[DFT (PBEsol)] AgBr3 in R-3m (remark: doubtful: the gap is so narrow that the bands may be crossed or inverted): calculated direct gap Eg,dir = 0.036 eV
[SevenNet-l3i5 (machine-learned potential)] Pb2Y2ZnW2O12 in R-3, +1% biaxial strain in the (0001) plane: V/N = 13.4 Å3/atom
[EAM (force field)] Fe6Co2PdNi in P4mm (remark: doubtful: it relaxed to a cell whose proportions differ from the given one's by over 8%; without LO-TO splitting): highest-frequency Γ mode without LO–TO splitting = 280 1/cm
[r²SCAN+rVV10] TiSn2Pt2Se10 in P3m1, -1.2% uniaxial strain along [1-100]: cell length a = 3.712 Å, cell length c = 29.25 Å, ρ = 6.920 g/cm^3, mean nearest-neighbour (NN) spacing = 2.591 Å, min. Sn–1NN distance = 2.678 Å, largest Sn–ligand distance in the first coordination shell = 2.695 Å
[PET-OMAD-S (machine-learned potential)] copper cadmium tin selenide in Ama2: E_f = -0.28 eV per atom
[GW (G₀W₀@r²SCAN)] Li2HgGeS2Se2 in Fmm2: calculated VBM–CBM gap = 2.47 eV
[r2SCAN meta-GGA] L21 HfCo2Ga: magnetic moment per atom = 0.25 Bohr magnetons per atom; vs expt.: saturation moment per atom 0.15 μB
[r2SCAN meta-GGA] thallium(I) sulfide in P-3m1: Hill-averaged shear modulus GH = 6.72 GPa, aggregate Young's modulus Y (VRH) = 17.43 GPa, stiffness matrix element C11 = 33.76 GPa, stiffness matrix element C12 = 12.06 GPa, stiffness matrix element C13 = 12.19 GPa, stiffness matrix element C33 = 11.71 GPa
[r2SCAN meta-GGA] Ga2Al2P3Sb in Cm: harmonic mean of the directional hole effective masses = 0.242 m₀, Hill-averaged shear modulus GH = 47.65 GPa, aggregate Young's modulus Y (VRH) = 118.8 GPa, polycrystalline Poisson's ratio ν (Hill average) = 0.246, empirically predicted hardness HV = 7.195 GPa
[revM11] AgZn2AlSe4 in Pm: calculated direct gap Eg,dir = 5.745 eV
[EV93] ordered GaSe0.75S0.25 in P63mc, +2.4% axial strain along [1-100] at fixed cross-section: electron band mass = 0.20 m₀
[WC] Cd2PtSSe2 in P-3m1: optical reflectance for 589 nm light = 44.55 %, 589 nm refractive index = 3.491, Im(ñ) at 589 nm = 2.239, 193 nm refractive index = 1.190, Im(ñ) at 193 nm = 1.730